Crystal & Space group & System & Method & Remark & Result & experiment \\
\hline
Cu$_{2}$PbAs$_{2}$ & I-42d & - & PET-OMAD-S (machine-learned potential) & - & volume 21.4 Å^3/atom & - \\
Y$_{2}$ScAlO$_{6}$ & R-3 & uniaxial strain ε = +0.8% along [0001] & DFT (LDA) & - & volume 10.9 Å^3/atom & - \\
Ti$_{6}$C & P-31m & - & MS2 & - & computed VBM–CBM gap 0.00 eV & - \\
MgGa$_{2}$Te$_{4}$ & Aem2 & - & HSE12 & - & computed VBM–CBM gap 1.98 eV & - \\
Zr3O & P6322 & at 15 GPa & PET-MAD-S 1.6 (machine-learned potential) & - & volume 16.2 Å^3/atom & Zr3O (R-3c) at ambient pressure: volume 17.83 Å³/atom (diffraction) \\
InCuS & R-3m & - & N12 & doubtful: the k-mesh, or the interpolation on it, may be too coarse & density of states within about 0.4 eV of the Fermi energy 0.346 states/eV per atom & - \\
PtPdSb$_{4}$ & R-3m & - & DFT (r2SCAN) & - & computed VBM–CBM gap 0.00 eV & - \\
orthorhombic CaVO$_{3}$ & Pnma & - & DFT (r2SCAN) & - & computed VBM–CBM gap 0.00 eV & - \\
Ti2NbMoS8 & Pmm2 & -2% uniaxial strain along [100] & mBEEF & - & density of states within about 0.4 eV of the Fermi energy 0.332 states/eV per atom & - \\
Sc$_{6}$GeTe$_{3}$Se$_{2}$ & C2/m & fixed Y$_{6}$GeTe$_{3}$Se$_{2}$ cell & hybrid DFT (HSE06) & - & density of states within about 0.4 eV of the Fermi energy 0.467 states/eV per atom & - \\
Pb$_{3}$SnSe$_{2}$Te$_{2}$ & P4/mmm & - & DFT (r2SCAN) & - & formation energy -0.50 eV/atom & - \\
GaCu$_{2}$Ag & P4/mmm & fixed AuCu$_{2}$Ag cell & hybrid DFT (HSE06) & - & density of states within about 0.2 eV of the Fermi energy 0.238 states/eV per atom; average Fermi velocity 12.97 10⁵ m/s; G$_{Hill}$ 23.41 GPa; VRH-averaged elastic modulus E 64.30 GPa; C$_{11}$ 116.1 GPa; C$_{12}$ 54.40 GPa & - \\
AgP$_{2}$VS$_{6}$ & P2/c & - & PBEsol+SOC & - & density of states within about 0.4 eV of the Fermi energy 0.289 states/eV per atom; largest single-site spin moment (m$_{max}$) 1.725 μ_B; largest orbital moment magnitude on any atom 0.024 μ_B & - \\
Ti$_{2}$SiN & R-3m & - & PET-MAD-S 1.6 (machine-learned potential) & - & C$_{44}$ 116.0 GPa; ν (Hill average) 0.244; longitudinal sound speed in the polycrystalline material 7.981 km s⁻¹; transverse elastic wave velocity in the polycrystal 4.645 km s⁻¹; Debye temperature from elastic constants 661.1 K & - \\
γ-MoC & P-6m2 & - & DFT-PBEsol & - & density of states within about 0.2 eV of the Fermi energy 0.211 states/eV per atom; average Fermi velocity 5.699 10⁵ m/s & - \\
CsHI$_{2}$ & I4/mcm & ε = -1.5% along [100], all other strain components zero & r2SCAN+SOC & - & CBM effective mass 0.68 mₑ & - \\